Compound; Space group; System; experiment; Theory; Remark; Result
monoclinic MgB2O4; C2/c, no. 15; -; -; r2SCANh; -; "calculated least direct gap 8.94 eV; density 3.36 g/cm³; energy above competing phases 31 meV/atom"
orthorhombic ordered Ga0.2Al0.8Sb; Imm2, no. 44; -; -; r²SCAN; -; energy to give off solid Sb 0.45 eV per Sb atom
monoclinic Ag2HgSiTeS3; Cm, no. 8; (010) facet; -; r2SCAN+rVV10; -; surface energy 0.46 J/m²
monoclinic MgP4; P2_1/c, no. 14; (100) facet; -; r²SCAN; -; surface energy 0.72 J/m²
orthorhombic CuSiO3; Pmma, no. 51; -; -; r2SCAN+U+rVV10; -; formation energy -2.15 eV per atom
urea (CH4ON2); P-421m; -; -; r2SCAN+rVV10; -; "density 1.43 g/cm³; energy above competing phases 2 meV/atom; cohesive energy 4.26 eV/atom"
Sr5Pt4; Pnma; -; -; r²SCAN; -; bulk modulus 41 GPa
corundum-type V2O3; R-3c; -; volume = 9.88 Å³/atom (diffraction); r²SCAN; -; volume 9.9 Å³ per atom
K3Cr11S18; C2/m; -; -; HSE06; -; calculated least direct gap 2.31 eV
monoclinic ScAs3Te6; P2_1/m, no. 11; -; -; r2SCAN+rVV10; -; magnetic moment 0.00 μB per atom
Na2C2O4; P21/c; -; volume = 11.71 Å³/atom (140 K, diffraction); r2SCAN+rVV10; -; volume 11.4 Å³ per atom
orthorhombic perovskite CaRuO3; -; -; -; r²SCAN; -; "density 5.54 g/cm³; energy above competing phases -30 meV/atom; cohesive energy 5.46 eV/atom; states at Fermi level 0.37 per eV per atom"
calcium-ferrite-type CaGa2O4; Pnma; (001) surface; -; r²SCAN; -; surface energy 1.31 J/m²
MAX-phase Mn2GaC; -; -; -; r²SCAN; -; "gain of a non-collinear order over the lowest collinear one 0.0 meV per magnetic atom; gain of a non-collinear order with the crystal held 0.0 meV per magnetic atom; gain of a non-coplanar order over the lowest flat or collinear one 0.0 meV per magnetic atom; gain of the lowest order found, collinear or not, over the try's own 0.0 meV per magnetic atom; net moment per magnetic atom with spins free to turn 0.00 μB; magnetisation with spins free to turn 0.00 T"
tetragonal ZnGa2SiAs4; I-42m, no. 121; (102) facet; -; r²SCAN; -; ionization energy 5.22 eV
kalicinite (KHCO3); -; -; -; r2SCAN+rVV10; -; "shear modulus 12 GPa; Young's modulus 31 GPa"
Cu3Be; P4/mmm; -; -; r²SCAN; -; volume 10.5 Å³ per atom
tetragonal Li2PbGeS4; I-42m, no. 121; -; -; r²SCAN; -; volume 20.9 Å³ per atom
monoclinic BaAl4Se7; Pc, no. 7; -; -; HSE06; -; calculated least direct gap 3.40 eV
rhombohedral TlNiP3O9; R3, no. 146; -; -; r2SCAN+U; the magnetic order is undecided; "largest atomic moment 1.75 μB; magnetisation 0.11 T; lead of parallel spins over the best other order 0.0 meV per magnetic atom"
TaOs3; Pm-3m; -; -; r²SCAN; -; magnetic moment 0.00 μB per atom
orthorhombic NbV2O6; Amm2, no. 38; -; -; r2SCAN+U; -; "gain of a spin spiral over the lowest collinear order 0.0 meV per magnetic atom; twist of the spin spiral 0 ° per nm; angle from collinear of the spiral's nearest spins that turn 0.00 °; share of a twist's cost that competing couplings take away 0.00 %"
NaCl-type ZrAs; -; (100) facet; -; r²SCAN; -; surface energy 0.66 J/m²
orthorhombic Ca2BiO2(AsO4); Cmc2_1, no. 36; -; -; r²SCAN; -; "shear modulus 32 GPa; Young's modulus 84 GPa"